perovskite calcium manganite(100) surface in Pnma, #62, 10.6 Å film by LAK (remark: not the ground state) → computed VBM–CBM gap 0.67 eV; vs expt.: bulk CaMnO3 (Pnma): band gap = 1.55 eV (onset of optical conductivity)